Calculated properties

Crystal; Space group; Case; Functional; Remark; Result; experiment
MgSnO2; I4mm; +1% biaxial strain in the (100) plane; PET-OMat-S+D3(BJ) (machine-learned potential); without LO-TO splitting; highest zone-center phonon frequency 569 cm⁻¹; -
WMn2Si; Fm-3m; -; PET-OMAD-S (machine-learned potential); -; "shear modulus (Hill average) 117.2 GPa; Young's modulus (Hill average) 307.5 GPa; elastic constant C11 418.6 GPa; elastic constant C12 200.1 GPa; elastic constant C44 122.7 GPa; Poisson's ratio (Hill average) 0.312"; -
RbNbTe3; Cmc21; -; r2SCAN; -; volume 35.2 Å³ per atom; -
BaAu2SnO2Se2; C2; -; PBEsol; -; "lowest optical phonon at the zone centre (negative if imaginary) 22.37 cm⁻¹; mean electronic relative permittivity 5.832; long-wavelength refractive index (mean over directions) 2.415"; -
Ti2PtAu; P4/mmm; -; MACE-MPA-0 (machine-learned potential); -; formation energy -0.60 eV per atom; -
Ta2V3C2N3; P3m1; -; HSE06; -; calculated band gap 0.00 eV; -
Sc2PbTiO6; R3; under biaxial strain of +2.4% in the (0001) plane; PBEsol; -; volume 12.6 Å³ per atom; -
MnS2; R-3m; -; PBEsol+DMFT; -; calculated band gap 0.63 eV; MnS2 (Pa-3): band gap = 2.0 eV (approximate value quoted from Zhou et al.)